compound	symmetry	case	experiment	method	remark	result
hcp Ag	P63/mmc	-	-	EAM (force field)	-	highest Γ-point phonon frequency of the simulation cell 166.5 cm^-1
ordered Ga0.8Al0.2P0.4Sb0.6	R3m, rhombohedral	-	-	hybrid DFT (HSE06)	doubtful: it includes the strain energy of another functional's geometry	formation energy from the elements -0.31 eV/atom
Au3SF2	Immm, orthorhombic	uniaxial [100] strain of +2.4%	-	rVV10	-	density of electronic states g(E) within roughly 0.2 eV on either side of the Fermi level 0.283 states/eV per atom; E(ε) − E(0) 1.847 meV/atom; longitudinal stress in uniaxial tension (+) or compression (−) 1.475 GPa
RbIrS2	R-3m, rhombohedral	-	-	optB88-vdW	-	cell volume per atom 21.3 Å3/atom
ZrVGa	P4/nmm, tetragonal	same cell size and shape as ZrVSi	-	hybrid DFT (HSE06)	without LO-TO splitting	highest Γ-point phonon frequency 298 cm^-1
BiSb3STe5	Pm, monoclinic	-	-	rVV10	-	wavenumber of the lowest-lying optical phonon at the Brillouin zone centre (negative if imaginary) 32.42 cm^-1
TiCo2Ni	P4/mmm, tetragonal	-	-	AM05	without LO-TO splitting	highest Γ-point phonon frequency 304 cm^-1
ordered Mg0.8Hg0.2Se0.4Te0.6	Imm2, orthorhombic	-	-	TASK	-	theoretical Eg^dir 2.277 eV
Sc3Se2Te2	C2/m, monoclinic	-	-	N12	-	cell volume per atom 24.3 Å3/atom
VW2CN2	C2, monoclinic	under 5 GPa pressure	-	PET-OMAD-S (machine-learned potential)	-	cell volume per atom 9.5 Å3/atom
Pt3Au6ZnHg2	Cmm2	-2% biaxial strain in the (100) plane	-	DFT-PBEsol	-	density of electronic states g(E) within roughly 0.4 eV on either side of the Fermi level 0.309 states/eV per atom; mean in-plane stress σ∥ (positive = tensile) -2.138 GPa
LaRhAsO	P4/nmm, tetragonal	-	-	mBEEF	-	formation energy from the elements -2.23 eV/atom
ordered MgS0.25Te0.75	Cm, monoclinic	(001) biaxial strain, ε = -1%	-	DFT (r2SCAN)	-	ε(0) 7.2
LiZn2AlO4	I-42m	-	-	hybrid DFT (HSE06)	-	theoretical energy band gap 4.32 eV
ilmenite-type magnesium metagermanate	-	-	MgGeO3 (Pbca): optical gap = 5.68 eV (polycrystal, 295 K, diffuse reflectance)	BLYP	-	theoretical energy band gap 2.93 eV
ordered Cs0.5K0.5BiO2	C2, monoclinic	-	-	MACE-MPA-0 (machine-learned potential)	-	formation energy from the elements -1.48 eV/atom